Crystal  Symmetry  System  Method  Result  experiment
Cr-Au compound CrAu5  #12  uniaxial strain ∥ [001]: +1%  PBEsol  lattice parameter a 4.981 Å; lattice parameter b 8.506 Å; unit-cell edge length c 5.011 Å; calculated density 17.25 g/cm³; mean nearest-neighbour distance 2.814 Å; shortest Au–X distance (X in the first shell) 2.780 Å  -
CF3I  Cmce  at 1 GPa  r2SCAN+D3(BJ)  lattice parameter a 6.799 Å; lattice parameter b 5.634 Å; unit-cell edge length c 19.29 Å; calculated density 3.522 g/cm³; mean nearest-neighbour distance 1.496 Å; shortest C–X distance (X in the first shell) 1.328 Å  CF3I (Cmce): a = 7.535, b = 5.849, c = 19.323 Å (130 K, high-resolution neutron powder diffraction, on the paper's own axes)
Hf2CSe  #194  (0001) biaxial strain, ε = +0.8%  r2SCAN  lattice parameter a 3.457 Å; unit-cell edge length c 12.33 Å; calculated density 11.66 g/cm³; mean nearest-neighbour distance 2.424 Å; shortest Se–X distance (X in the first shell) 2.771 Å; distance from Se to its farthest first-shell neighbor 2.771 Å  unstrained Hf2CSe (P63/mmc): a = 3.42 Å (powder, 303 K, X-ray diffraction)
scandium carbide (Sc6C)  #162  -  r2SCAN  lattice parameter a 5.758 Å; unit-cell edge length c 5.451 Å; calculated density 2.989 g/cm³; mean nearest-neighbour distance 2.260 Å  -
Sr9Cd4Bi9  Pbam  -  r2SCAN  lattice parameter a 13.36 Å; lattice parameter b 23.59 Å; unit-cell edge length c 4.912 Å; calculated density 6.694 g/cm³; mean nearest-neighbour distance 3.159 Å; shortest Cd–X distance (X in the first shell) 2.937 Å  density = 6.8 g/cm³ (Ca9Mn4Bi9 type, X-ray diffraction)
Si4H8N2S2  C2/c  -  r2SCAN+rVV10  lattice parameter a 14.89 Å; lattice parameter b 4.756 Å; unit-cell edge length c 12.74 Å; calculated density 1.601 g/cm³; mean nearest-neighbour distance 1.563 Å; conventional unit-cell parameter β 102.3 deg  -
Hg2Pb3S2Te3  #8  uniaxial strain ∥ [010]: +0.8%  PBEsol  lattice parameter a 14.90 Å; lattice parameter b 4.339 Å; unit-cell edge length c 10.29 Å; calculated density 8.580 g/cm³; mean nearest-neighbour distance 2.834 Å; shortest Te–X distance (X in the first shell) 2.750 Å  -
Ti2Ca2As2OCl2  #139  (001) biaxial strain, ε = -1.5%  PBEsol  lattice parameter a 4.065 Å; unit-cell edge length c 19.83 Å; calculated density 4.182 g/cm³; mean nearest-neighbour distance 2.475 Å; shortest As–X distance (X in the first shell) 2.701 Å; distance from As to its farthest first-shell neighbor 2.701 Å  -
cesium lead iodide (CsPbI3)  #63  (001) biaxial strain, ε = -0.8%  r2SCAN  lattice parameter a 4.744 Å; lattice parameter b 15.72 Å; unit-cell edge length c 12.48 Å; calculated density 5.146 g/cm³; mean nearest-neighbour distance 3.372 Å; shortest Cs–X distance (X in the first shell) 3.886 Å  -
Eu-Ni-Sn compound EuNiSn3  #107  (001) biaxial strain, ε = -0.8%  PBEsol  lattice parameter a 4.633 Å; unit-cell edge length c 10.70 Å; calculated density 8.195 g/cm³; mean nearest-neighbour distance 2.640 Å; shortest Sn–X distance (X in the first shell) 2.429 Å; distance from Sn to its farthest first-shell neighbor 2.503 Å  -
titanium palladium germanide (TiPdGe)  #62  -  r2SCAN  lattice parameter a 6.401 Å; lattice parameter b 3.846 Å; unit-cell edge length c 7.555 Å; calculated density 8.105 g/cm³; mean nearest-neighbour distance 2.524 Å; shortest Ge–X distance (X in the first shell) 2.458 Å  a = 6.371, b = 3.857, c = 7.537 Å (X-ray diffraction, on the paper's own axes)
Zr2TaVGe2  Immm  -  r2SCAN  lattice parameter a 3.690 Å; lattice parameter b 3.898 Å; unit-cell edge length c 14.75 Å; calculated density 8.758 g/cm³; mean nearest-neighbour distance 2.703 Å  -